compound; space group; case; experiment; functional; remark; result
ordered HfRuAs0.5P0.5; P-6, hexagonal; -1% (0001) biaxial strain; -; DFT-LDA; -; cell volume per atom 15 A^3/atom
Ni3Cu3WTi; Pmm2, orthorhombic; -; -; PET-OMat-S (machine-learned potential); -; enthalpy of formation 0.1 eV per atom
γ-GaSe; R3m; -; GaSe (P-6m2): formation enthalpy = -159 kJ/mol (298 K); r2SCAN+D3(BJ); -; enthalpy of formation -0.7 eV per atom
Sn6Ni3Co3Mg; Cmm2, orthorhombic; -1.6% (001) biaxial strain; -; PET-OMat-S (machine-learned potential); -; "strain energy 5.878 meV/atom; mean biaxial stress (tension positive) -3.764 GPa"
TaSe2; -; two-dimensional crystal, ε_biax = -1% in plane; -; GGA-PBEsol; -; frequency of the lowest Γ-point optical mode (negative values denote imaginary frequencies) 136.5 cm^-1
GaPO4; I-4, tetragonal; +3.6% strain along [110], no Poisson relaxation; -; DFT-LDA; -; "strain energy 2.273 meV/atom; uniaxial stress σ (positive in tension) 1.503 GPa"
PbBi2Ca; P4/mmm, tetragonal; -; -; BLYP; -; calculated Eg 0.0 eV
Al2Ga4SbPAs4; C2, monoclinic; +1% (001) biaxial strain; -; GGA-PBEsol; -; "cell length a 5.770 angstrom; b 17.25 angstrom; c-axis lattice parameter 5.660 angstrom; volumetric mass density 4.630 g/cm3; mean NN distance 2.454 angstrom; shortest center-to-vertex distance in the Ga coordination polyhedron 2.411 angstrom"
high quartz (SiO2); -; -1% (11-20) biaxial strain; -; r2SCAN+D4; -; "strain energy 2.081 meV/atom; mean biaxial stress (tension positive) -2.186 GPa"
Hg4Fe2Nd; Pmn2_1, orthorhombic; -; -; GGA-PBE; -; enthalpy of formation 0.2 eV per atom
Mn2OS; P21/m; -1.6% biaxial strain in the (100) plane; -; SevenNet-l3i5 (machine-learned potential); doubtful: it relaxed to a cell whose proportions differ from the given one's by over 8%; "strain energy 4.816 meV/atom; mean biaxial stress (tension positive) -3.083 GPa"
rock-salt CdSe; -; -; bulk modulus = 74 GPa (6-coordinate, high-pressure phase); WC; -; K0 79 GPa
AlYO3; R-3c, rhombohedral; -1% (0001) biaxial strain; -; WC; -; calculated min. direct gap 5.117 eV
rock-salt InSe; Fm-3m, cubic; -; -; PET-MAD-S 1.6 (machine-learned potential); -; cell volume per atom 25 A^3/atom
SnAlMg6; P-6m2, hexagonal; +1.5% (11-20) biaxial strain; -; SevenNet-l3i5 (machine-learned potential); -; "strain energy 1.155 meV/atom; mean biaxial stress (tension positive) 0.565 GPa"
VTl2CS; P-6m2, hexagonal; -; -; BLYP; -; cell volume per atom 22 A^3/atom
CoNa5SO2; P4/mmm, tetragonal; -1% (001) biaxial strain; -; PBE+U; -; net magnetic moment μ 0.2 Bohr magnetons per atom
ordered Zn0.5Cd0.5Sc2Se4; C2, monoclinic; -; -; GGA-PBE; -; calculated min. direct gap 1.978 eV
ReMoS4; Pm, monoclinic; -; -; r2SCAN+D3(BJ); -; "shortest center-to-vertex distance in the S coordination polyhedron 2.362 angstrom; d_max from S to its first coordination shell 2.449 angstrom"
monoclinic ZrO2; P21/c; -; -; GGA-PBEsol; -; Debye temperature derived from elastic moduli 577.1 K
alumotantite (TaAlO4); -; +1% [010] uniaxial strain; -; HSE06@PBE; -; calculated min. direct gap 5.265 eV
CuAgO4; Imma, orthorhombic; +1% [010] uniaxial strain; -; GGA-PBE; -; "cell length a 5.567 angstrom; b 6.227 angstrom; c-axis lattice parameter 9.364 angstrom; volumetric mass density 4.817 g/cm3; mean NN distance 1.957 angstrom; shortest center-to-vertex distance in the O coordination polyhedron 1.886 angstrom"
In3GaSe4; -; sheet, +1% biaxial strain in its plane; -; GGA-PBEsol; -; average electron effective mass 0.17 m0
ordered AlAs0.5Sb0.5; Cm, monoclinic; Cm ordered phase, 61% dissimilar pairs; -; GGA-PBEsol; -; enthalpy of formation -0.2 eV per atom